First-principles data

According to hybrid DFT (HSE06), Ca2Mg6ZnN6 (space group P63/mmc) has a theoretical smallest direct gap of 2.65 eV. According to r2SCAN+rVV10, Cs₂Ge₂Se₅ (space group No. 121) has a total magnetic moment per atom of 0.00 μB per atom. According to DFT (r2SCAN), Al₂CuPN₄ (space group No. 121) has a r2SCAN-calculated ε_inf of 5.08. According to DFT (r2SCAN), VSi2O6 (space group P-1) has a density of 3.32 g/cm3, an energy relative to the most stable decomposition products of 65 meV/atom and a cohesive energy of 6.25 eV per atom. At the DFT (r2SCAN) level, Zr₂Sm₂O₅S₂ (space group No. 139) shows a V/N of 17.1 A^3/atom. According to the study of doping limits (r2SCAN, against HSE06's band edges), CuAuAl2O4 (space group R-3m) has a p-type dopability limit above the valence band edge of -1.34 eV and an n-type doping limit (E_CBM − E_F) of 1.50 eV. At the DFT (r2SCAN) level, Li12CH16 (space group I-43m) shows a V/N of 9.1 A^3/atom. At the DFT (r2SCAN) level, Os₂AgS₂Cl (space group No. 139) shows a modulus of rigidity of 27 GPa and a Young's modulus of 71 GPa. At the DFT (r2SCAN) level, a (132)-oriented Al₅O₃N₃ surface (space group No. 25) shows a surface energy γ of 2.24 J m⁻². At the DFT (r2SCAN) level, a (100)-oriented YNaBr₄ surface (space group No. 13) shows a surface energy γ of 0.10 J m⁻². At the DFT (r2SCAN) level, Ga₃In₈N₁₁ (space group No. 4) shows a r2SCAN-calculated ε_inf of 7.73. At the r2SCAN+rVV10 level, the (110) surface of Ba2PdGeO6 (space group Fm-3m) shows a surface energy γ of 1.21 J m⁻². According to hybrid DFT (HSE06), GaAg₂BSe₄ (space group No. 82) has a ΔE_f of -0.37 eV per atom. According to DFT (r2SCAN), Al₁₂Cd₄PbS₂₁ (space group No. 42) has a B_0 of 36 GPa. According to an estimate of Ce³⁺'s light (PBEsol ΔSCF and a learned potential's force constants), LuGdRb₂O₄ (space group No. 10) has an estimated Stokes shift of the Ce³⁺ emission of 0.24 eV and a predicted full width at half maximum of each of the two Ce³⁺ emission sub-bands at 300 K of 210 meV. According to DFT (r2SCAN), SrBaSF₂ (space group No. 38) has a ΔE_f of -3.45 eV per atom.